Simulation summary

Crystal & Space group & Case & Theory & Result & measured \\
\hline
CsRbMg3SiAs4 & P2 & +1.5% shear strain between [010] and [100] & DD-RSH-CAM & calculated minimum direct band gap 2.208 eV & - \\
tetragonal Mg2SiO4 & I-42d & - & r2SCAN+rVV10 & calculated minimum direct band gap 5.224 eV & Mg2SiO4 (forsterite, Pnma): band gap 8.7 eV (300 K, normal-incidence specular reflectance) \\
Ga2BP3 & P3m1 & +2.4% uniaxial strain along [0001] & GW (G₀W₀@HSE06) & calculated minimum direct band gap 2.049 eV & - \\
triclinic LiAgGa2Se3Te & P1 & - & PBE0 & calculated minimum direct band gap 2.795 eV & - \\
tetragonal MgZnO2 & P4/mmm & - & r2SCANh & calculated minimum direct band gap 4.559 eV & MgZnO2 (alloy, P63mc): band gap 4.5 eV (film) \\
trigonal MgZn7S7Se & P3m1 & - & GW (G₀W₀@PBE) & calculated minimum direct band gap 3.087 eV & - \\
tetragonal CdSc2Se4 & P-42m & at the lattice parameters of CdGa2Se4 & DD-r2SCANH & calculated minimum direct band gap 3.134 eV & - \\
rhombohedral MgSnBr6 & R-3 & ε_biax = +3% in the (0001) plane & HSE06 hybrid DFT & calculated minimum direct band gap 2.225 eV; strain energy Es 4.553 meV atom⁻¹; average in-plane stress (tensile positive) 0.795 GPa & - \\